Simulation summary

r2SCAN+D3(BJ) run on As4Te4SeS [P2/m] finished: density = 5.880 g/cm³, mean distance to the nearest neighbour = 2.769 Å, lattice constant a = 6.792 Å, lattice constant b = 3.920 Å, lattice constant c = 10.03 Å, β of the conventional cell = 103.0 °
r²SCAN run on ordered Sc₀.₇₅Ga₀.₂₅N [I4/mmm, no. 139] finished: lowest optical phonon at the zone centre (negative if imaginary) = 54.91 cm⁻¹
r²SCAN run on MgRh₂Si [P4/mmm, no. 123] finished: lattice constant a = 2.926 Å, lattice constant c = 6.371 Å, density = 7.859 g/cm³, mean distance to the nearest neighbour = 2.553 Å
GGA-PBEsol run on Zr2RuZn [P4/mmm] finished: elastic constant C33 = 180.2 GPa, elastic constant C44 = 56.72 GPa, Poisson's ratio (Hill average) = 0.334, longitudinal speed of sound in a polycrystal = 5.180 km/s, transverse speed of sound in a polycrystal = 2.585 km/s, elastic Debye temperature = 333.2 K
r²SCAN run on ScZrZn [P4/nmm, no. 129], in the ScZrAl lattice finished: resistivity at 300 K = 65 μΩ cm
PBEsol+SOC run on Fe₂Ni [Fd3̄m, no. 227] finished: density of states within about 0.2 eV of the Fermi level = 0.875 states/eV per atom, largest spin moment on one atom = 1.988 μB, largest orbital moment on one atom, in size = 0.047 μB
r2SCAN+rVV10+SOC run on RuSF [P3m1] finished: density of states within about 0.2 eV of the Fermi level = 0.453 states/eV per atom, largest spin moment on one atom = 0.629 μB, largest orbital moment on one atom, in size = 0.014 μB
GGA-PBEsol run on Ga₂CS [I4̄2d, no. 122], -3.6% equibiaxial strain in (100) finished: calculated smallest direct gap = 1.306 eV
r²SCAN run on Ca₂Pd₂CoNiP₄ [C222, no. 21] (remark: without LO-TO splitting) finished: highest zone-center phonon = 384 cm-1
HSE run on Ca₃Hg₂P₄ [C2/m, no. 12] (remark: without LO-TO splitting) finished: highest zone-center phonon = 425 cm-1
r2SCAN+D3(BJ)-ATM+SOC run on Zn5SSe4 [R3m] finished: calculated band gap = 1.8 eV [experiment: ZnS0.2Se0.8 (P63mc): band gap 2.84 eV (nanostructure, UV-vis absorption edge)]
GFN1-xTB (tight binding) run on Ga3P2As [I-4m2], -1% biaxial strain in the (001) plane finished: lowest optical phonon at the zone centre (negative if imaginary) = 69.57 cm⁻¹
r²SCAN run on Naples yellow [Imma, no. 74] finished: volume = 14 Å³/atom [experiment: Pb2Sb2O7 (Fd-3m): volume 12.78 Å³/atom (diffraction)]
GGA-PBEsol run on Al₃NP₂ [P3m1, no. 156] (remark: without LO-TO splitting) finished: highest zone-center phonon = 666 cm-1
rVV10 run on Zr₃STe₃Se₂ [P1, no. 1] finished: density = 5.436 g/cm³, mean distance to the nearest neighbour = 2.725 Å, lattice constant a = 6.752 Å, lattice constant b = 6.754 Å, lattice constant c = 7.545 Å, mean distance from the Zr site to its 6 nearest neighbours = 2.810 Å
rMS-RPBEl run on fcc palladium, -0.75% equibiaxial strain in (111) finished: resistivity times mean free path, ρλ (in the basal plane) = 4.069 10⁻¹⁶ Ω m², resistivity times mean free path, ρλ (along c) = 4.792 10⁻¹⁶ Ω m², energy relative to the unstrained cell = 1.317 meV/atom, mean in-plane stress, positive in tension = -2.070 GPa
r2SCAN+D3(BJ) run on NaBeN [P6₃/mmc, no. 194] finished: calculated smallest direct gap = 1.650 eV
vdW-DF-C09 run on ZrPdGeSi [Pmn2₁, no. 31] (remark: doubtful: it includes the strain energy of another functional's geometry) finished: formation energy = -0.6 eV/atom
HSE06+D3(BJ) run on InGa₂Te₂Se [Cm, no. 8], -3% equibiaxial strain in (001) finished: calculated band gap = 1.8 eV
GGA-PBEsol run on BaZnIn [C2/m, no. 12] finished: longitudinal speed of sound in a polycrystal = 2.864 km/s, transverse speed of sound in a polycrystal = 1.569 km/s, elastic Debye temperature = 172.2 K
GGA-PBEsol run on Mo₂CSi [Pmm2, no. 25] finished: bulk modulus = 249 GPa
rSCAN run on Pb₃SSe₂ [P3̄m1, no. 164] finished: volume = 28 Å³/atom
SCAN run on dihafnium silicide [I4/mcm, no. 140], +1.2% equibiaxial strain in (001) finished: density of states within about 0.2 eV of the Fermi level = 0.355 states/eV per atom
r2SCAN+D3(BJ) run on CsNaZnO₂ [C2/c, no. 15] finished: electron effective mass = 0.34 m_e
TPSS run on Ge5C3 [R3m] finished: calculated band gap = 0.0 eV
HSE12s run on tungsten semicarbide [I4/mcm, no. 140] (remark: without LO-TO splitting) finished: highest zone-center phonon = 672 cm-1
MACE-MPA-0 (machine-learned potential) run on Ca₂Mg₂AgAu₃Zn₂ [C2, no. 5] finished: formation energy = -0.5 eV/atom
SCAN0 run on La3ScS6 [P3m1] finished: volume = 25 Å³/atom
GGA-PBEsol run on SnSi₂ [I4̄m2, no. 119], -2% equibiaxial strain in (001) finished: energy relative to the unstrained cell = 7.889 meV/atom, mean in-plane stress, positive in tension = -2.575 GPa
GGA-PBEsol run on LiAg₂SbS₄ [I4̄, no. 82], ε_[110] = -0.5%, uniaxial (remark: without LO-TO splitting) finished: highest zone-center phonon = 368 cm-1
vdW-DF2 run on LiLaYC3O9F [P3m1] finished: volume = 12 Å³/atom
HSE run on triiron silicide [Fm3̄m, no. 225], ε_[110] = -1.2%, uniaxial finished: magnetic moment = 2.0 μB/atom [experiment: unstrained Fe3Si (DO3, Fm-3m): saturation moment per atom 1.2 μB (extrapolated to 0 K)]